Computed values

| Crystal | Symmetry | System | Theory | Remark | Result | lab value |
|---|---|---|---|---|---|---|
| Ba₃ZrSn₂O₉ | P-3m1 | - | GGA-PBEsol | doubtful: it includes the strain energy of another functional's geometry | energy of formation -2.71 eV per atom | - |
| CdZn₂S₃ | P3m1 | [11-20] axis strained uniaxially by +1.5% | GGA-PBE | - | lattice constant a 3.946 Å; lattice constant c 19.51 Å; density 4.240 g/cm³; mean distance to the nearest neighbour 2.385 Å; shortest distance from Cd to its first shell of neighbours 2.512 Å; longest distance from Cd to its first shell of neighbours 2.554 Å | - |
| CuPt-ordered InGaP2 | R3m | +0.75% biaxial strain in the (0001) plane | GFN1-xTB (tight binding) | - | energy relative to the unstrained cell 1.114 meV/atom; mean in-plane stress, positive in tension 0.986 GPa | - |
| ScNbSb₂Cl₂ | P-6m2 | - | PBE+D3(BJ) | - | density 5.644 g/cm³; mean distance to the nearest neighbour 2.794 Å; lattice constant a 3.226 Å; lattice constant c 14.77 Å; mean distance from the Sb site to its 9 nearest neighbours 3.163 Å | - |
| SrSnO3 | Imma | - | mBJ | - | theoretical band gap 3.11 eV | SrSnO3 (Pnma): band gap 4.0 eV (approximate value) |
| face-centered cubic gold | - | at 16 GPa | PW91 | - | density of states within about 0.2 eV of the Fermi level 0.267 states/eV per atom; mean Fermi velocity 14.10 10⁵ m/s; Drude plasma energy (mean over directions) 9.257 eV; resistivity times mean free path, ρλ (mean over directions) 8.211 10⁻¹⁶ Ω m² | Au (Fm-3m) at ambient pressure: plasma energy 9 eV (Drude, interband term separate) |
| SbNbO₄ | Pnna | - | GGA-PBE | - | volume 14.3 Å³ per atom | SbNbO4 (Pna21): volume 13.47 Å³/atom (diffraction) |
| RbLuPI | R3m | at 4 GPa | revPBE | - | volume 30.8 Å³ per atom | - |
| SnSi₃O₈ | C2 | using the GeSi₃O₈ cell parameters | GGA-PBE | - | mean distance to the nearest neighbour 1.657 Å; mean distance from the Sn site to its 4 nearest neighbours 1.958 Å | - |
| CaMgB8 | Pmn21 | - | PBE+D3 | doubtful: the gap is so narrow that the bands may be crossed or inverted | theoretical band gap 0.06 eV | - |
| GaAlP₂ | P3m1 | [1-100] axis strained uniaxially by +2% | GGA-PBE | - | volume 21.3 Å³ per atom | - |
| AuInTe₂ | P3m1 | - | GGA-PBEsol | - | density of states within about 0.2 eV of the Fermi level 0.234 states/eV per atom | - |